Computed values

| Compound | Symmetry | Case | Method | Remark | Highest zone-center phonon [cm-1] | lab value |
|---|---|---|---|---|---|---|
| ScNbO4 (scandium niobate) | P-4m2 | external pressure of 8 GPa | DFT (PBE) | without LO-TO splitting | 669 | - |
| hexagonal gallium nitride | - | (0001) biaxial strain, ε = +2% | DFT (PBEsol) | without LO-TO splitting | 661 | unstrained GaN (P63mc): highest zone-centre phonon 692 cm⁻¹ (300 K, inelastic x-ray scattering) |
| MoCu | P4/nmm | on the lattice of TiCu | PET-OMat-S (machine-learned potential) | without LO-TO splitting | 256 | - |
| Zn4TeSe3 | P-43m | - | MACE-MPA-0 (machine-learned potential) | without LO-TO splitting | 186 | - |
| TaW2MoSe8 | P3m1 | - | GFN1-xTB (tight binding) | without LO-TO splitting | 305 | - |
| Mo3Ni3Ge2Si | P-6 | - | PET-OMat-S (machine-learned potential) | without LO-TO splitting | 378 | - |
| Sr3HfSn2O9 | P4/mmm | - | MACE-MPA-0 (machine-learned potential) | without LO-TO splitting | 746 | - |
| TiSSe | P3m1 | - | optB88-vdW | without LO-TO splitting | 350 | - |